DFT results

formula & symmetry & case & method & remark & result & measured \\
\hline
trigonal Ga$_{3}$N$_{2}$As & #156 & +2% biaxial strain parallel to (10$\bar{1}$0) & HSEsol & - & density of electronic states g(E) within roughly 0.4 eV on either side of the Fermi level 0.073 states/eV per atom; avg. in-plane stress (+ = tension) 5.320 GPa & - \\
trigonal W$_{2}$V$_{4}$C$_{5}$Si & #156 & - & optB88-vdW & - & density of electronic states g(E) within roughly 0.4 eV on either side of the Fermi level 0.649 states/eV per atom & - \\
monoclinic Y$_{6}$P$_{3}$Te$_{2}$S & #12 & - & LDA & - & density of electronic states g(E) within roughly 0.4 eV on either side of the Fermi level 0.353 states/eV per atom & - \\
trigonal NbMoAl$_{10}$ & #149 & - & r2SCAN & - & density of electronic states g(E) within roughly 0.4 eV on either side of the Fermi level 0.381 states/eV per atom & - \\
monoclinic ordered Sn$_{2.5}$Ge$_{0.5}$SiC & #8 & - & HSE06 & - & density of electronic states g(E) within roughly 0.4 eV on either side of the Fermi level 0.052 states/eV per atom; energy relative to the composition-weighted average of Sn$_{5}$GeSi$_{4}$ and Sn$_{5}$GeC$_{4}$ in their Imm2 forms 73.43 meV per atom & - \\
Ba2Y2AsP & Imma & - & HSE06 & - & density of electronic states g(E) within roughly 0.4 eV on either side of the Fermi level 0.618 states/eV per atom & - \\
Hf2Ti3Ir & R-3m & - & HISS & - & density of electronic states g(E) within roughly 0.4 eV on either side of the Fermi level 0.974 states/eV per atom & - \\
tetragonal PtMn & #123 & -1.6% [001] uniaxial strain & LDA (VWN) & doubtful: the run may have ended in a false, metastable or unconverged electronic or spin state & density of electronic states g(E) within roughly 0.4 eV on either side of the Fermi level 0.620 states/eV per atom; max. atomic spin moment m$_{s}$ 3.573 μ_B & unstrained PtMn (P4/mmm): ordered moment 4.3 μB (powder, for Mn, 295 K, neutron diffraction) \\
trigonal ordered Ba$_{0.25}$Ca$_{0.75}$Al$_{2}$ & #156 & - & SCAN & - & density of electronic states g(E) within roughly 0.4 eV on either side of the Fermi level 0.444 states/eV per atom & - \\
Hf2Zr3MoN6 & P-62m & - & r2SCAN & - & density of electronic states g(E) within roughly 0.4 eV on either side of the Fermi level 0.354 states/eV per atom & - \\
tetragonal ordered Ti$_{3}$Ni$_{2}$In$_{0.5}$Ga$_{0.5}$ & #139 & - & HISS & - & density of electronic states g(E) within roughly 0.4 eV on either side of the Fermi level 0.535 states/eV per atom; energy relative to the composition-weighted average of Ti$_{3}$Ni$_{2}$Ga and Ti$_{3}$Ni$_{2}$In in their P4/mmm forms 9.052 meV per atom & - \\
monoclinic Co$_{4}$Ir$_{2}$Ni$_{3}$ & #12 & - & PBEsol+SOC & - & density of electronic states g(E) within roughly 0.4 eV on either side of the Fermi level 1.492 states/eV per atom; max. atomic spin moment m$_{s}$ 1.453 μ_B; maximum magnitude of the site-projected orbital moment 0.133 μ_B & - \\
trigonal Nb$_{4}$ZrS$_{9}$Te & #156 & - & HSE06+D3(BJ) & - & density of electronic states g(E) within roughly 0.4 eV on either side of the Fermi level 0.406 states/eV per atom; Hill shear modulus 40.27 GPa; Young's modulus E in the Hill approximation 97.17 GPa; elastic stiffness c11 163.2 GPa; elastic stiffness c12 43.03 GPa; elastic stiffness c13 14.06 GPa & - \\
orthorhombic La$_{2}$CuAuZn$_{4}$Ge$_{2}$ & #38 & - & HSE06 & - & density of electronic states g(E) within roughly 0.4 eV on either side of the Fermi level 0.330 states/eV per atom; maximum zone-centre vibrational frequency of the computational cell 229.5 cm-1; energy relative to the composition-weighted average of LaAuZn$_{2}$Ge and LaCuZn$_{2}$Ge in their I4mm forms -0.108 meV per atom & - \\
hexagonal V$_{3}$SnC$_{2}$ & #194 & fixed V$_{3}$AlC$_{2}$ cell & optB86b-vdW & - & density of electronic states g(E) within roughly 0.4 eV on either side of the Fermi level 0.730 states/eV per atom & - \\
orthorhombic VRu$_{3}$O$_{8}$ & #71 & - & HSE06 & - & density of electronic states g(E) within roughly 0.4 eV on either side of the Fermi level 0.235 states/eV per atom & - \\
rhombohedral AlB$_{6}$N$_{4}$P$_{3}$ & #160 & -1.5% biaxial strain parallel to (0001) & vdW-DF-cx & - & density of electronic states g(E) within roughly 0.4 eV on either side of the Fermi level 0.052 states/eV per atom & - \\
cubic ZrCo$_{4}$Cu & #216 & - & r2SCAN & - & density of electronic states g(E) within roughly 0.4 eV on either side of the Fermi level 0.915 states/eV per atom; degree of spin polarisation around E$_{F}$ -56.57 %; max. atomic spin moment m$_{s}$ 1.701 μ_B & - \\
orthorhombic TiTa$_{2}$C$_{2}$ & #71 & - & r²SCAN+SOC & - & density of electronic states g(E) within roughly 0.4 eV on either side of the Fermi level 0.431 states/eV per atom & - \\
orthorhombic CoRhFeGa & #47 & - & r²SCAN+SOC & - & density of electronic states g(E) within roughly 0.4 eV on either side of the Fermi level 0.357 states/eV per atom; max. atomic spin moment m$_{s}$ 3.201 μ_B; maximum magnitude of the site-projected orbital moment 0.050 μ_B & - \\
tetragonal ordered La$_{5}$Mg$_{0.5}$Cd$_{0.5}$ & #139 & - & v2-sregTM & - & density of electronic states g(E) within roughly 0.4 eV on either side of the Fermi level 1.313 states/eV per atom & - \\
monoclinic Zr$_{2}$HfNbSe$_{8}$ & #12 & under biaxial strain of +2% in the (100) plane, other dimensions fixed & HSE06 & - & density of electronic states g(E) within roughly 0.4 eV on either side of the Fermi level 0.315 states/eV per atom & - \\
TaPSe & Immm & - & HSE06 & - & density of electronic states g(E) within roughly 0.4 eV on either side of the Fermi level 0.262 states/eV per atom & - \\
Ge4P5N3 & R3 & - & SCAN+rVV10 & - & density of electronic states g(E) within roughly 0.4 eV on either side of the Fermi level 0.177 states/eV per atom & - \\
Pt2CuB & Imma & - & r²SCAN+SOC & - & density of electronic states g(E) within roughly 0.4 eV on either side of the Fermi level 0.341 states/eV per atom & - \\
orthorhombic ZnAgIn$_{2}$Al$_{6}$ & #38 & - & r2SCAN & - & density of electronic states g(E) within roughly 0.4 eV on either side of the Fermi level 0.308 states/eV per atom; Hill shear modulus 28.34 GPa; Young's modulus E in the Hill approximation 74.36 GPa; maximum zone-centre vibrational frequency of the computational cell 365.7 cm-1; energy relative to the composition-weighted average of ZnInAl$_{3}$ and AgInAl$_{3}$ in their Cm forms -1.008 meV per atom; isotropic Poisson ratio (VRH) 0.312 & - \\
orthorhombic PdCd$_{2}$Ga & #69 & - & LDA & - & density of electronic states g(E) within roughly 0.4 eV on either side of the Fermi level 0.336 states/eV per atom & - \\
monoclinic Hf$_{2}$ZrTi$_{3}$N$_{6}$ & #12 & - & r2SCAN & - & density of electronic states g(E) within roughly 0.4 eV on either side of the Fermi level 0.386 states/eV per atom; maximum zone-centre vibrational frequency of the computational cell 551.2 cm-1; energy relative to the composition-weighted average of HfTiN$_{2}$ and ZrTiN$_{2}$ in their R$\bar{3}$m forms -0.220 meV per atom & - \\
trigonal Ga$_{5}$Al$_{3}$N$_{7}$As & #156 & - & HSE06 & - & density of electronic states g(E) within roughly 0.4 eV on either side of the Fermi level 0.077 states/eV per atom & - \\
orthorhombic Hf$_{3}$VO$_{8}$ & #71 & - & LDA & - & density of electronic states g(E) within roughly 0.4 eV on either side of the Fermi level 0.299 states/eV per atom; degree of spin polarisation around E$_{F}$ 97.88 %; max. atomic spin moment m$_{s}$ 0.972 μ_B & - \\
hexagonal BaAu & #194 & - & HSE06 & - & density of electronic states g(E) within roughly 0.4 eV on either side of the Fermi level 0.600 states/eV per atom; Hill shear modulus 6.78 GPa; Young's modulus E in the Hill approximation 18.13 GPa; elastic stiffness c11 44.48 GPa; elastic stiffness c12 27.19 GPa; elastic stiffness c13 7.82 GPa & - \\
tetragonal Rh$_{3}$Pt$_{3}$Au$_{2}$Zn$_{4}$ & #139 & - & r2SCAN & - & density of electronic states g(E) within roughly 0.4 eV on either side of the Fermi level 0.635 states/eV per atom & - \\